Simulation summary

Crystal, Space group, System, Method, Remark, Result, measured
Mn3RhN, Pm-3m, +2.4% biaxial strain in the (001) plane, PBE, doubtful, electronic density of states near the Fermi level (within about 0.2 eV) 1.364 states/eV per atom, -
Sr₂TiFeO₆, #123, -, WC, -, electronic density of states near the Fermi level (within about 0.2 eV) 0.168 states/eV per atom; spin polarization around the Fermi energy -48.05 %; largest local magnetic moment (spin contribution) 2.713 μB, -
ZrSb2, Fddd, "-2.25% biaxial strain in the (100) plane, other dimensions held", PBE, -, electronic density of states near the Fermi level (within about 0.2 eV) 0.628 states/eV per atom; direction-averaged in-plane stress σ_ip (positive for tension) -5.351 GPa, -
ZrTaTi₂Si₄, #47, -, MS2, -, electronic density of states near the Fermi level (within about 0.2 eV) 0.519 states/eV per atom, -
hcp Fe, P63/mmc, -, PBE, -, electronic density of states near the Fermi level (within about 0.2 eV) 1.268 states/eV per atom; Fermi velocity averaged over the Fermi surface 3.584 10⁵ m/s; VRH shear modulus G 186.6 GPa; Hill-averaged Young's modulus 462.5 GPa; elastic stiffness constant C11 548.5 GPa; elastic stiffness constant C12 177.7 GPa, "Fe (Im-3m): shear modulus = 82 GPa (polycrystal, electrolytic); Fe (α, bcc, Im-3m): Young's modulus = 207 GPa (298 K)"
Ni2In3, P-3m1, at 9 GPa, LDA, -, electronic density of states near the Fermi level (within about 0.2 eV) 0.299 states/eV per atom, -
WRu, #123, -, RPBE, -, electronic density of states near the Fermi level (within about 0.2 eV) 1.021 states/eV per atom; Fermi velocity averaged over the Fermi surface 5.769 10⁵ m/s, -
Na₂ZrWS₄, #187, +0.5% biaxial strain parallel to (112̄0), PBEsol, -, electronic density of states near the Fermi level (within about 0.2 eV) 0.723 states/eV per atom, -
IrAl, #156, -, PBE, -, electronic density of states near the Fermi level (within about 0.2 eV) 0.519 states/eV per atom, -
rock salt hafnium nitride, #225, -, LDA, -, electronic density of states near the Fermi level (within about 0.2 eV) 0.298 states/eV per atom; Fermi velocity averaged over the Fermi surface 11.11 10⁵ m/s, -
Ru₇Pt, #123, -, vdW-DF, -, electronic density of states near the Fermi level (within about 0.2 eV) 1.540 states/eV per atom; spin polarization around the Fermi energy -1.42 %; largest local magnetic moment (spin contribution) 0.553 μB, -
Co2NiAg, Pmm2, -, optB88-vdW, -, electronic density of states near the Fermi level (within about 0.2 eV) 1.175 states/eV per atom; Fermi velocity averaged over the Fermi surface 2.346 10⁵ m/s; spin polarization around the Fermi energy -71.77 %; largest local magnetic moment (spin contribution) 1.643 μB, -
TaVS₅, #6, pressurized to 6 GPa, SCAN, -, electronic density of states near the Fermi level (within about 0.2 eV) 0.309 states/eV per atom; largest local magnetic moment (spin contribution) 0.275 μB, -
HfMoC₂, #166, at the lattice parameters of TiMoC₂, LDA, -, electronic density of states near the Fermi level (within about 0.2 eV) 0.288 states/eV per atom; Fermi velocity averaged over the Fermi surface 5.562 10⁵ m/s, -
Cu₂NBr, #5, -, TPSS, doubtful, electronic density of states near the Fermi level (within about 0.2 eV) 0.219 states/eV per atom, -
NiFe₂Co, #187, -, PBE, -, electronic density of states near the Fermi level (within about 0.2 eV) 1.196 states/eV per atom; Fermi velocity averaged over the Fermi surface 2.260 10⁵ m/s; spin polarization around the Fermi energy -65.97 %; largest local magnetic moment (spin contribution) 2.478 μB; direction-averaged Drude plasma frequency 5.319 eV; free-carrier plasma energy in the ab plane 5.451 eV, -
rhombohedral lithium nickel oxide, -, +2.4% biaxial strain parallel to (0001), WC, -, electronic density of states near the Fermi level (within about 0.2 eV) 0.580 states/eV per atom; Fermi velocity averaged over the Fermi surface 1.563 10⁵ m/s; spin polarization around the Fermi energy 99.95 %; largest local magnetic moment (spin contribution) 0.769 μB, -
LuCoGa₅, #123, uniaxial [001] strain of -3%, PBE, -, "electronic density of states near the Fermi level (within about 0.2 eV) 0.313 states/eV per atom; energy difference ΔE with respect to the unstrained lattice 6.823 meV/atom; uniaxial stress (+ tensile, − compressive) -4.264 GPa", -
PtAu2CoSi4, Pm, -, LDA, -, electronic density of states near the Fermi level (within about 0.2 eV) 0.350 states/eV per atom, -
hafnium ditelluride, #164, -1% biaxial strain parallel to (0001), LDA, -, electronic density of states near the Fermi level (within about 0.2 eV) 0.321 states/eV per atom; Fermi velocity averaged over the Fermi surface 5.457 10⁵ m/s, -
Pd₃AgCu₂Sn₂, #6, +0.8% biaxial strain parallel to (001), PBE, -, electronic density of states near the Fermi level (within about 0.2 eV) 0.389 states/eV per atom; energy difference ΔE with respect to the unstrained lattice 0.854 meV/atom; direction-averaged in-plane stress σ_ip (positive for tension) 1.081 GPa, -
Sn₂Pb₃Si₃, #8, -, optB88-vdW, -, electronic density of states near the Fermi level (within about 0.2 eV) 0.248 states/eV per atom, -
K₂ZrWO₆, #123, pressurized to 6 GPa, revTPSS, -, electronic density of states near the Fermi level (within about 0.2 eV) 0.097 states/eV per atom, -
α-tin monoxide, #129, -1.2% biaxial strain parallel to (001), PBE+D3(BJ), -, electronic density of states near the Fermi level (within about 0.2 eV) 0.054 states/eV per atom; energy difference ΔE with respect to the unstrained lattice 3.015 meV/atom; direction-averaged in-plane stress σ_ip (positive for tension) -2.086 GPa, -
Co₂NiGaN, #123, -, PBE, -, electronic density of states near the Fermi level (within about 0.2 eV) 0.648 states/eV per atom; spin polarization around the Fermi energy -17.86 %; largest local magnetic moment (spin contribution) 0.686 μB, -
CaHgBiF, #129, -, SCAN, -, electronic density of states near the Fermi level (within about 0.2 eV) 0.186 states/eV per atom, -
CoNiAl₂, #123, -, PBE, -, electronic density of states near the Fermi level (within about 0.2 eV) 0.463 states/eV per atom; Fermi velocity averaged over the Fermi surface 4.874 10⁵ m/s; spin polarization around the Fermi energy 19.04 %; largest local magnetic moment (spin contribution) 0.519 μB, -
fluorite-type Al2Cu, Fm-3m, -, optB86b-vdW, -, electronic density of states near the Fermi level (within about 0.2 eV) 0.284 states/eV per atom; Fermi velocity averaged over the Fermi surface 11.38 10⁵ m/s; VRH shear modulus G 56.11 GPa; Hill-averaged Young's modulus 141.3 GPa; elastic stiffness constant C11 160.5 GPa; elastic stiffness constant C12 66.15 GPa, "Al2Cu (I4/mcm): shear modulus = 41.4 GPa (4.2 K, ultrasonic pulse-echo); Al2Cu (theta phase, I4/mcm): Young's modulus = 109.9 GPa (4.2 K, pulse-echo-overlap ultrasound)"
BaCaPd4Bi4, I4/mmm, -, PBEsol, -, electronic density of states near the Fermi level (within about 0.2 eV) 0.550 states/eV per atom, -
delta-vanadium nitride, -, -, LAK, -, electronic density of states near the Fermi level (within about 0.2 eV) 0.827 states/eV per atom; Fermi velocity averaged over the Fermi surface 4.296 10⁵ m/s, -
rock salt silicon carbide, #225, -, r2SCAN, -, electronic density of states near the Fermi level (within about 0.2 eV) 0.099 states/eV per atom; ΔE relative to P63mc 833.9 meV/atom, -
TaRuCN, #123, at the lattice parameters of TaNbCN, r2SCAN, -, electronic density of states near the Fermi level (within about 0.2 eV) 0.693 states/eV per atom; Fermi velocity averaged over the Fermi surface 3.648 10⁵ m/s, -